compound	symmetry	system	functional	remark	result	experimental value
NbMoN	P4/nmm	(001)-plane biaxial strain: -2%	DFT (r2SCAN)	without LO-TO splitting	highest-frequency Γ mode without LO–TO splitting 566 1/cm	-
InGa$_{2}$AlAs$_{4}$	Pmm2	(001)-plane biaxial strain: +1.6%	r2SCANh	-	calculated lowest direct band-gap energy E$_{dir}$ 1.266 eV	-
ZrSe	P6$_{3}$/mmc	-	OFR2	-	ρ$_{0}$ × λ (∥ c) 22.88 10⁻¹⁶ Ω m²	-
Ga2S2Te	Cc	-3% uniaxial strain along [100]	PET-MAD-S 1.6 (machine-learned potential)	without LO-TO splitting	highest-frequency Γ mode without LO–TO splitting 387 1/cm	-
HfZr$_{2}$SiO$_{8}$	I-42m	-	DFT (PBEsol)	-	static dielectric constant ε$_{0}$ 21.4	-
Ba2LaNbO6	C2/m	-1% uniaxial strain along [010]	DFT (PBEsol)	-	static dielectric constant ε$_{0}$ 46.3	unstrained Ba2LaNbO6 (C2/m): static permittivity = 45 (Hakki-Coleman resonator)
BaSrAlNbO$_{6}$	F-43m	-	OFR2	doubtful	harmonic average of the effective mass of holes over crystal directions 1.178 m₀	-
BeCu$_{2}$SnTe$_{4}$	I-4	-0.8% uniaxial strain parallel to [100]	DFT (PBEsol)	-	wavenumber of the lowest-lying optical phonon at the Brillouin zone centre (negative if imaginary) 55.44 1/cm	-
Zr$_{7}$In	Fm-3m	-	PET-MAD-S 1.6 (machine-learned potential)	-	wavenumber of the lowest-lying optical phonon at the Brillouin zone centre (negative if imaginary) 64.31 1/cm	-
MoN	P6$_{3}$/mmc	(11-20)-plane biaxial strain: +2.4%	HISS	-	electronic DOS in a window of about ±0.2 eV centered on the Fermi energy 0.262 states/eV per atom; strain energy per atom 30.46 meV atom⁻¹; average in-plane stress (tensile positive) 19.62 GPa	-
CdZnHg$_{2}$STe$_{3}$	Amm2	(001)-plane biaxial strain: -1.6%	PET-OMat-S (machine-learned potential)	-	strain energy per atom 2.179 meV atom⁻¹; average in-plane stress (tensile positive) -0.690 GPa	-
BaPb3O4	I4mm	-	DFT (PBEsol)	doubtful: it relaxed to a cell whose proportions differ from the given one's by over 8%	harmonic average of the effective mass of holes over crystal directions 2.233 m₀; elastic stiffness constant C$_{11}$ 115.8 GPa; elastic stiffness constant C$_{12}$ 6.15 GPa; elastic stiffness constant C$_{13}$ 20.98 GPa; elastic stiffness constant C$_{33}$ 15.31 GPa	-